DFT results

MoSSe (P-6m2), P-6m2 ordering, 5% unlike pairs by LDA (remark: doubtful: it includes the strain energy of another functional's geometry) → ΔE relative to the P-6m2 ordered structure (30% unlike pairs) -0.968 meV atom⁻¹
10H-zinc sulfide, (0001)-plane biaxial strain: -0.8% by LDA → average electron effective mass 0.17 m₀ [experiment: unstrained ZnS (phase not stated): electron mass 0.28 m_e (at Γ)]
Sr2Mn2ZnPb3 (I4mm) by SevenNet-0 (machine-learned potential) (remark: without LO-TO splitting) → highest-frequency Γ mode without LO–TO splitting 192 cm-1
B3InSb4 (P-43m) by r2SCAN+D4 (remark: doubtful) → Voigt–Reuss–Hill shear modulus 47.35 GPa, Hill Young's modulus E_H 118.9 GPa, C11 131.7 GPa, C12 55.73 GPa, C44 54.86 GPa, Poisson's ratio (Voigt–Reuss–Hill average) 0.256
Li5Cl4Br (I4/mmm), at 16 GPa by GGA-PBEsol → atomic volume 13.0 Å^3/atom
Al2BiLaO6 (P42/mcm) by PBE+D3 (remark: doubtful: it includes the strain energy of another functional's geometry) → relative energy vs. I-42m ordering 1.377 meV atom⁻¹
δ-WN (P-6m2) by r²SCAN → density of states within about 0.2 eV of the Fermi energy 0.492 states/eV per atom, mean Fermi velocity ⟨v_F⟩ 7.316 10⁵ m/s, Voigt–Reuss–Hill shear modulus 181.5 GPa, Hill Young's modulus E_H 473.2 GPa, C11 689.8 GPa, C12 194.3 GPa [experiment: WN (phase not stated): Young's modulus 390 GPa (single crystal)]
AlO6Sm2Ti (R-3) by LAK → density of states within about 0.2 eV of the Fermi energy 0.858 states/eV per atom, spin polarization near the Fermi level 99.99 %, maximum local spin moment 5.158 μB
InAlP2 (P-4m2), -0.5% biaxial strain in the (001) plane by PBE+D3 → calculated minimum direct energy gap 1.812 eV [experiment: Al0.5In0.5P (alloy, F-43m): smallest direct gap 2.61 eV (film, 6e+17 carriers per cm³, p-type cladding layer in laser structure, photoreflectance)]
valentinite (antimony trioxide), (010)-plane biaxial strain: +0.5% by GGA-PBEsol → lattice constant a 4.954 Å, length of lattice vector b 12.34 Å, cell length c 5.435 Å, density 5.826 g/cm³, mean nearest-neighbour (NN) spacing 2.022 Å, minimum first-shell distance around Sb 2.012 Å [experiment: Sb2O3 (beta, orthorhombic valentinite, Pccn): a = 4.912, b = 12.47, c = 5.415 Å (300 K, powder neutron diffraction, on the paper's own axes); unstrained Sb2O3 (orthorhombic (valentinite), Pccn): density 5.67 g/cm³ (298 K)]
Ga2In2O8Si (C2/m) by SevenNet-0 (machine-learned potential) → formation enthalpy -1.91 eV per atom
AuIn3 (C2/m) by GGA-PBEsol → density of states within about 0.2 eV of the Fermi energy 0.407 states/eV per atom, mean Fermi velocity ⟨v_F⟩ 9.608 10⁵ m/s
CuZn (Pm-3m), using the AuZn cell parameters by r²SCAN → density of states within about 0.2 eV of the Fermi energy 0.271 states/eV per atom, mean Fermi velocity ⟨v_F⟩ 12.97 10⁵ m/s
B8NAs4Sb3 (P3m1) by GGA-PBEsol → atomic volume 14.4 Å^3/atom
MgCdZnTe3 (P3m1) by GGA-PBE → calculated band-gap energy 0.90 eV
BST50 (Imm2), (001) biaxial strain, ε_∥ = +1.5%, ε_⊥ = 0 by MACE-MPA-0 (machine-learned potential) → strain energy 6.101 meV atom⁻¹, average in-plane stress (tensile positive) 4.846 GPa
Ta3Ti (R-3m) by revTPSS → density of states within about 0.2 eV of the Fermi energy 1.547 states/eV per atom, mean Fermi velocity ⟨v_F⟩ 4.010 10⁵ m/s
Mn2FePt (P4/mmm) by GGA-PBE → magnetic moment 1.76 μB/atom
C3N8Si3 (Pm) by PET-OMat-S (machine-learned potential) → formation enthalpy -0.03 eV per atom
SiSn (P63/mmc) by revPBE → formation enthalpy 0.43 eV per atom
InLa2O6Sc (P21/c), (001) biaxial strain, ε_∥ = +2.4%, ε_⊥ = 0 by vdW-DF-C09 → directional harmonic mean hole mass ⟨1/m_h*⟩⁻¹ 1.311 m₀
AsBiHf3PRu3 (P-6) by GGA-PBEsol → atomic volume 16.7 Å^3/atom
NbO5Ta (Pmc21), uniaxial strain ∥ [010]: +1.5% by HSE06@PBE → calculated minimum direct energy gap 4.543 eV
HgPbTe3Zn (P3m1) by PET-OMAD-S (machine-learned potential) (remark: without LO-TO splitting) → highest-frequency Γ mode without LO–TO splitting 167 cm-1